Simulation summary

Si2CGe (I-42d, tetragonal), +1% equibiaxial strain in (001) by LDA -> lowest optical-branch frequency at the BZ center (negative for an imaginary mode) 155.4 cm-1
GeSi2O6 (C222, orthorhombic), uniaxial strain ∥ [001]: +1%, transverse dimensions constant by LDA -> calculated minimum direct band gap 4.569 eV
ordered Sn0.25Si0.75O2 (C2/m, monoclinic), pressure: 9 GPa by PBEsol -> lattice parameter along the a axis 8.453 Å, unit cell dimension b 5.644 Å, c-axis length 4.311 Å, calculated density 5.347 g/cm^3, mean nearest-neighbour distance 1.791 Å, d_min(Sn–first shell) 1.993 Å
Li2Zn2GaSb (Pm, monoclinic), -2.4% equibiaxial strain in (001) by PBE -> longest Zn bond length in the first coordination shell 3.032 Å, strain perpendicular to the (001) plane 0.681 %
ordered Sn0.25Si0.25Ge0.5 (R3m, rhombohedral), -0.8% equibiaxial strain in (0001) by LAK (remark: doubtful: the gap is so narrow that the bands may be crossed or inverted) -> calculated electronic band gap 0.13 eV
Sn5ZnO6 (P4mm, tetragonal) by rev-vdW-DF2 -> calculated minimum direct band gap 1.312 eV
ordered Zr0.5Ti1.5NbN3 (P4/mmm, tetragonal), +1.5% uniaxial strain parallel to [100] by PET-MAD-S 1.6 (machine-learned potential) -> energy relative to the unstrained structure 2.003 meV atom⁻¹, axial stress under uniaxial loading (tensile positive) 3.994 GPa
ordered Cd0.25Zn0.75S0.25Se0.75 (R3m, rhombohedral) by SevenNet-l3i5 (machine-learned potential) -> lowest optical-branch frequency at the BZ center (negative for an imaginary mode) 53.61 cm-1
2H-silicon carbide, wurtzite-type initial configuration by r2SCAN+D4 (remark: doubtful: it includes the strain energy of another functional's geometry) -> E − E(R3m) 3.36 meV atom⁻¹
ScCu2InO4 (P-3m1, trigonal) by SevenNet-l3i5+D3(BJ) (machine-learned potential) -> lowest optical-branch frequency at the BZ center (negative for an imaginary mode) 42.43 cm-1
MoAsI (R3m, rhombohedral), -1% uniaxial strain parallel to [1-100] by LDA -> volume per atom 21.1 Å^3/atom
cinnabar (mercuric sulfide), -1% equibiaxial strain in (0001) by PBE+D3(BJ) -> lowest optical-branch frequency at the BZ center (negative for an imaginary mode) 33.66 cm-1
ScRh6C2Te2 (Pm, monoclinic) by LDA (remark: doubtful: it includes the strain energy of another functional's geometry) -> E_f 0.01 eV per atom
BaFe2HfO6 (R32, rhombohedral) by revTPSS (remark: doubtful: it includes the strain energy of another functional's geometry) -> E_f -2.03 eV per atom
SrFeNO2 (P4/mmm, tetragonal), pressure: 5 GPa by PBEsol -> lattice parameter along the a axis 3.887 Å, c-axis length 3.527 Å, calculated density 5.905 g/cm^3, mean nearest-neighbour distance 2.008 Å, d_min(O–first shell) 1.943 Å, longest O bond length in the first coordination shell 1.943 Å
LiV7O12 (C2/m, monoclinic) by PBE+U -> magnetization M 0.00 Bohr magnetons per atom
InCuTa2O6 (R32, rhombohedral) by PBEsol (remark: doubtful: the gap is so narrow that the bands may be crossed or inverted) -> calculated electronic band gap 0.03 eV
Sr2TiSnO6 (Fm-3m), on the lattice of Sr2ZrSnO6 by PBEsol -> lowest optical-branch frequency at the BZ center (negative for an imaginary mode) -106.9 cm-1
ordered Mg0.5Cd0.5GeO3 (R3, rhombohedral) by PBEsol -> mh* (harmonic average over directions) 2.317 m_e
titania (P42/nmc, tetragonal) by PET-OMat-S+D3(BJ) (machine-learned potential) (remark: doubtful: the cell is unstable against strain in DFT) -> elastic stiffness constant C11 282.8 GPa, elastic stiffness constant C12 309.4 GPa, elastic stiffness constant C13 68.10 GPa, elastic stiffness constant C33 175.6 GPa, elastic stiffness constant C44 -132.6 GPa
rhombohedral BaTiO3 (R3m), at 10 GPa by PBE -> volume strain εV -7.725 %
FeNiO2 (P3m1, trigonal) by PBE (remark: doubtful) -> electronic DOS in a window of about ±0.4 eV centered on the Fermi energy 0.960 states/eV per atom
HfTi2SiO8 (Pmmm, orthorhombic), in the unit cell of HfTi2GeO8 by PBEsol -> calculated electronic band gap 1.28 eV
Sr2LaNbO6 (P4/mmm, tetragonal) by LAK -> volume per atom 16.6 Å^3/atom
monoclinic Cr3Te4, -3% equibiaxial strain in (010), other strain components zero by PBE -> calculated electronic band gap 0.00 eV
Rb2Sn2O5 (P4/mmm, tetragonal), +1.2% uniaxial strain parallel to [100] by PBE -> c-axis length 9.313 Å, calculated density 5.344 g/cm^3, mean nearest-neighbour distance 2.239 Å, d_min(Sn–first shell) 2.026 Å, longest Sn bond length in the first coordination shell 2.075 Å, average transverse strain -0.489 %
Cd2ZnS2Se (Imm2, orthorhombic) by rSCAN (remark: doubtful: it includes the strain energy of another functional's geometry) -> E_f -0.84 eV per atom
ordered In0.75Al0.25N (Pm, monoclinic) by PBE+D3 (remark: doubtful: the gap is so narrow that the bands may be inverted) -> mh* (harmonic average over directions) 0.139 m_e
zinc metasilicate (Imm2, orthorhombic), +1.2% equibiaxial strain in (100) by PBEsol -> volume per atom 8.9 Å^3/atom [experiment: unstrained ZnSiO3 (C2/c): volume 11.05 Å³/atom (diffraction)]
hexagonal niobium diboride by PBEsol -> electronic DOS in a window of about ±0.2 eV centered on the Fermi energy 0.340 states/eV per atom, mean Fermi speed 8.233 10⁵ m/s
PbHgSeTe (P3m1) by PET-OMat-S (machine-learned potential) -> bulk modulus 30 GPa
SnSi2C3 (I-4m2, tetragonal) by PBE -> volume per atom 12.3 Å^3/atom